First-principles data

| formula | symmetry | system | functional | remark | work function [eV] | experiment |
|---|---|---|---|---|---|---|
| ordered Ta0.25Nb0.75 | #225 | (1 1 0) surface plane, 11.7 Å film | DFT (LDA) | - | 4.80 | - |
| HfZr | P-6m2 | (11-20) surface, 12.9 Å film | DFT (LDA) | - | 2.85 | - |
| HfZr2TaS8 | P2 | sheet, 2 layers | r²SCAN+D3(BJ) | - | 5.34 | - |
| CuBi2 | I4/mcm | (101) surface, 11.0 Å film | DFT-PBE | - | 4.06 | - |
| 4Hc-TaSe2 | - | isolated sheet, 2 layers | rev-vdW-DF2 | - | 5.59 | TaSe2 (P63/mmc): work function = 5.5 eV (film, 4 layers, in-situ ultraviolet photoemission) |
| hexagonal RhB | - | (10-10) surface plane, 8.7 Å film | DFT-PBEsol | - | 4.45 | - |
| VO2 | - | (001) thin film, about 7 Å thick | revPBE | - | 4.69 | - |
| Nb2S5 | Pmmn | (010) surface, 22.6 Å film | DFT-PBE | - | 5.40 | - |
| orthorhombic PtSi | - | (0 1 0) surface plane, 5.5 Å film | DFT-PBE | - | 4.81 | PtSi (Pnma): work function = 4.97 eV |
| TaMoC2 | #44 | (1 0 0) surface plane, 8.8 Å film | vdW-DF2 | - | 3.94 | - |
| FeCl2 | #136 | (1 0 0) surface plane, 14.9 Å film | DFT (LDA) | not the ground state | 5.71 | - |
| TiNbO4 | #65 | (0 1 0) surface plane, 10.0 Å film | DFT (LDA) | - | 4.43 | - |